* HfMo2O8 (space group P-3m1), -1.2% biaxial strain in the (0001) plane: vdW-DF (remark: doubtful: it relaxed to a cell whose proportions differ from the given one's by over 8%) energy relative to the unstrained cell 1.740 meV/atom, mean in-plane stress, positive in tension -1.391 GPa
* hexagonal V4SnB2Se (space group P-6m2): MS2 density of states within about 0.2 eV of the Fermi level 0.551 states/eV per atom
* trigonal Nb2CuCS2 (space group P3m1): r²SCAN lattice constant a 3.361 Å, lattice constant c 9.004 Å, density 6.135 g/cm³, mean distance to the nearest neighbour 2.229 Å, shortest distance from Cu to its first shell of neighbours 2.182 Å, longest distance from Cu to its first shell of neighbours 2.306 Å
* corundum-type In2S3, (11-20) plane strained biaxially by -1%: r²SCAN (remark: without LO-TO splitting) top optical phonon 348 cm⁻¹ [measured: unstrained In2S3 (beta, I41/amd): highest zone-centre phonon 368 cm⁻¹ (300 K, Raman)]
* cubic Lu2AgSn (space group Fm-3m), in the Y2AgSn lattice: AM05 density of states within about 0.2 eV of the Fermi level 0.980 states/eV per atom, mean Fermi velocity 3.347 10⁵ m/s
* tetragonal Cs2GeCl5I (space group I4mm): r²SCAN static permittivity 6
* triclinic Mg2Ag4Si2Se5S3 (space group P1): GGA-PBEsol longitudinal speed of sound in a polycrystal 4.023 km/s, transverse speed of sound in a polycrystal 1.806 km/s, elastic Debye temperature 213.1 K
* hexagonal KIF2 (space group P63/mmc), (10-10) plane strained biaxially by -1.5%: PET-MAD-S 1.6 (machine-learned potential) energy relative to the unstrained cell 1.459 meV/atom, mean in-plane stress, positive in tension -0.599 GPa
* monoclinic PdPt3Sn4 (space group Pm): rMS-RPBEl volume 19 Å³ per atom
* ScVF6 (space group Fm-3m): vdW-DF-cx density of states within about 0.4 eV of the Fermi level 0.490 states/eV per atom, spin polarisation near the Fermi level 100 %, largest spin moment on one atom 1.804 μB
* rhombohedral TiVMo2O6 (space group R3): vdW-DF-C09 (remark: doubtful) net moment 0.1 μB per atom
* cubic SrPbFeTaO6 (space group F-43m): HSE (remark: not the ground state) lowest optical phonon at the zone centre (negative if imaginary) -115.7 cm⁻¹
* tetragonal YMoSi (space group P4/nmm): r2SCAN+rVV10 volume 19 Å³ per atom
* monoclinic FeC2N2S2 (space group C2/m), -1.5% strain applied along the [100] axis: r2SCAN+rVV10+SOC (remark: not the ground state) largest spin moment on one atom 3.552 μB, largest orbital moment on one atom, in size 0.049 μB [measured: unstrained FeC2N2S2 (C2/m): ordered moment 4.95 μB (for Fe, 10 K, neutron powder diffraction)]
* cubic TiAgCu4 (space group F-43m), applied [001]–[110] shear of +3%: PET-OMat-S (machine-learned potential) lowest optical phonon at the zone centre (negative if imaginary) 85.75 cm⁻¹
* orthorhombic Li3ClI2 (space group Imm2): WC transverse speed of sound in a polycrystal 1.246 km/s, elastic Debye temperature 138.3 K
* wurtzite BeS (space group P63mc), at 8 GPa: PBEsol on HSE06 bands + SOC (remark: doubtful) electron mobility at 300 K (mean over directions) 872.2 cm²/(V s), electron mobility at 300 K (in the basal plane) 696.5 cm²/(V s), electron mobility at 300 K (along c) 1224 cm²/(V s)
* tetragonal MgHgSn2As4 (space group I-4): GGA-PBEsol volume 28 Å³ per atom
* tetragonal Ba3Ti2S6 (space group I4/mmm), (001) plane strained biaxially by -1%: GGA-PBEsol strain normal to the (001) plane 0.629 %
* Si2SnGe (space group Cc): HSE theoretical band gap 0.9 eV
* monoclinic Sr2TaNbF14 (space group Pm), (001) plane strained biaxially by -0.75%: GGA-PBEsol lowest optical phonon at the zone centre (negative if imaginary) 49.80 cm⁻¹, mean electronic relative permittivity 2.571, long-wavelength refractive index (mean over directions) 1.603
* CdPbGeO4 (space group Pmc21), +1.6% biaxial strain in the (100) plane: MACE-MPA-0 (machine-learned potential) mean in-plane stress, positive in tension 2.491 GPa
* chalcopyrite AgAlS2, at p = 0.5 GPa: HSE theoretical band gap 2.9 eV [measured: AgAlS2 (I-42d) at ambient pressure: band gap 3.13 eV (single crystal, room-temperature gap)]
* rhombohedral Pb3Sn2Se2Te3 (space group R3m): HISS theoretical smallest direct gap 0.585 eV